rhombohedral NiAuSeTe (R3m), at 12 GPa by r2SCAN => mean Fermi speed 6.573 10⁵ m/s
orthorhombic Ga4VNbSc2Sb4 (C222) by PBEsol => DOS near E_F (about ±0.4 eV) 0.517 states/eV per atom
Zn4SbB3O10 (Cm), on the lattice of Cd4SbB3O10 by PBE+D3 => hole effective mass m_h* harmonically averaged over directions 2.801 m₀
orthorhombic MoW2NbSe8 (Pmm2), -0.75% biaxial strain in the (010) plane by PBE+D3(BJ) => strain-induced change in total energy 1.678 meV/atom, half-trace of the in-plane stress tensor (compression negative) -1.707 GPa
orthorhombic Ni2IrFe (Pmm2) by MACE-MPA-0 (machine-learned potential) => B_0 232 GPa
delta-SnAu by PET-OMat-S (machine-learned potential) => V/N 24 Å³ per atom [lab value: volume 22.35 Å³/atom (diffraction)]
cubic InPtK (F-43m) by SevenNet-0 (machine-learned potential) => B_0 40 GPa
tetragonal MoReO6 (P4/mmm), +0.8% biaxial strain in the (001) plane by PBE => V/N 14 Å³ per atom